DFT results

With GGA-PBEsol, we obtain for YSc$_3$Sb$_3$Te (Immm) (Immm atomic arrangement with 50% mixed pairs) a density of states N(E) averaged over approximately E$_F$ ± 0.4 eV of 0.363 states/eV per atom and a relative energy vs. Amm2 ordering of 16.07 meV per atom.
Calculations on Mn2Co2Al7 (C2/m) (+1% biaxial strain in the (001) plane) with PBEsol+DMFT yield a long-time d-shell moment in the paramagnet (maximum over sites) of 1.736 μ_B and a max. instantaneous d moment of 2.481 μ_B.
With r²SCAN, we obtain for Ba$_3$ZrTi$_2$O$_9$ (Amm2) a conduction-band effective mass of 0.70 m_e.
With r²SCANh, we obtain for carbon (C2/m) a theoretical direct gap E$_g$,dir of 5.699 eV. When C (diamond, Fd-3m) is measured, the smallest direct gap is 7.4 eV (298 K).
Calculations on CsMgBiBr$_6$ (P$\bar{3}$1c) with HSE yield a theoretical electronic band gap of 4.4 eV.
Calculations on Ga$_3$Al$_2$As$_5$ (I$\bar{4}$m2) (under biaxial strain of +2% in the (001) plane) with PET-MAD-S 1.6 (machine-learned potential) yield a cell volume per atom of 23 Å^3/atom.
Calculations on NbW$_8$ (I4/mmm) (under biaxial strain of -3% in the (001) plane) with GGA-PBEsol yield a density of states N(E) averaged over approximately E$_F$ ± 0.2 eV of 0.405 states/eV per atom, an energy relative to the unstrained structure of 54.33 meV per atom and a direction-averaged in-plane stress σ$_{ip}$ (positive for tension) of -18.52 GPa.
Calculations on SnFI (Pnma) with optB88-vdW (remark: doubtful) yield a conduction-band effective mass of 0.56 m_e.
With GLLB-SC, we obtain for Ga$_2$Si$_2$O$_7$ (C2/m) (ε_[001] = -2.4%, uniaxial) (remark: doubtful: the differences between the cells may be largely numerical noise or rounding) a conduction-band effective mass of 0.43 m_e.
Calculations on Ge4SOTe2 (Fmm2) with GGA-PBEsol yield a density of states N(E) averaged over approximately E$_F$ ± 0.2 eV of 0.025 states/eV per atom.
Calculations on ScNbN2 (P3m1) with PET-OMAD-S (machine-learned potential) yield a ΔE$_f$ of -1.7 eV/atom.
With WC, we obtain for HfPdCoGa (F$\bar{4}$3m) a magnetization M of 0.1 Bohr magnetons per atom.
Calculations on scheelite-type lead tungsten oxide (I4$_1$/a) (ε_[001] = -0.5%, uniaxial) with HSE yield a lattice parameter a of 5.512 Å, a lattice parameter c of 12.05 Å, a ρ of 8.256 g/cm3, a mean NN distance of 1.926 Å, a minimum first-shell distance around O of 1.787 Å and a longest O bond length in the first coordination shell of 1.787 Å. In the lab, unstrained PbWO4 (I41/a) shows a = 5.47, c = 12.063 Å (290 K, diffraction). In the lab, unstrained PbWO4 (stolzite, I41/a) shows a density of 8.411 g/cm³ (298 K).
Calculations on PdCo$_2$PtSn$_2$ (P3m1) with GGA-PBEsol yield a frequency of the lowest Γ-point optical mode (negative values denote imaginary frequencies) of 68.83 cm⁻¹.
With GGA-PBEsol, we obtain for TiZnIn (P6$_3$/mmc) (remark: without LO-TO splitting) a highest phonon wavenumber at q = 0 (without LO–TO splitting) of 225 cm⁻¹.
With r²SCAN, we obtain for MgZn$_5$Se$_2$Te$_4$ (P3m1) (under biaxial strain of -2.4% in the (0001) plane) a m$_h$* (harmonic average over directions) of 0.351 m_e, an energy relative to the unstrained structure of 10.42 meV per atom and a direction-averaged in-plane stress σ$_{ip}$ (positive for tension) of -2.661 GPa.
With SCAN, we obtain for HfSn$_3$S$_7$Se (R3m) (remark: doubtful: it includes the strain energy of another functional's geometry) a ΔE$_f$ of -0.7 eV/atom.
Calculations on C6H18Cl4P2Si (P21/c) with HSE06+D3 yield a theoretical direct gap E$_g$,dir of 5.618 eV.
Calculations on rock-salt tantalum(III) nitride (under an applied pressure of 5 GPa) with GGA-PBEsol yield a density of states N(E) averaged over approximately E$_F$ ± 0.2 eV of 0.401 states/eV per atom and an average Fermi velocity of 10.09 10⁵ m/s.
Calculations on Ge$_2$As$_2$Te$_5$ (P$\bar{3}$m1) (ε_[0001] = +1.5%, uniaxial) with B3LYP yield a theoretical direct gap E$_g$,dir of 1.138 eV.
Calculations on CsAlCl$_2$Br$_2$ (R3m) with GGA-PBEsol yield a m$_h$* (harmonic average over directions) of 1.062 m_e.
Calculations on Tl$_2$TaSBr$_5$ (I4mm) with GGA-PBEsol yield a cell volume per atom of 29 Å^3/atom.
Calculations on InAl$_4$P$_2$As$_3$ (I$\bar{4}$m2) with r²SCAN yield a ΔE$_f$ of -0.6 eV/atom.
With HSE, we obtain for Li2InICl2 (I-42m) a theoretical direct gap E$_g$,dir of 3.495 eV and a m$_h$* (harmonic average over directions) of 1.228 m_e.